{"compound": "Heusler MnIr₂Al", "space_group": "Fm-3m", "method": "HSE", "density of states within about 0.2 eV of the Fermi energy [states/eV per atom]": 0.300, "spin polarization near the Fermi level [%]": 51.73, "largest single-site spin moment (m_max) [μB]": 4.090}
{"compound": "orthorhombic BaCO₃ (barium carbonate)", "space_group": "Imm2", "lab value": "BaCO3 (Pnma): volume 15.22 Å³/atom (diffraction)", "method": "GGA-PBEsol", "V/N [Å^3/atom]": 16}
{"compound": "cubic FeIr₇", "space_group": "Fm-3m", "method": "SCAN", "remark": "not the ground state; doubtful: it includes the strain energy of another functional's geometry", "ΔEf [eV per atom]": -0.1}
{"compound": "VS2", "space_group": "P63mc", "method": "optB88-vdW", "density of states within about 0.2 eV of the Fermi energy [states/eV per atom]": 0.589, "spin polarization near the Fermi level [%]": 4.05, "largest single-site spin moment (m_max) [μB]": 0.576}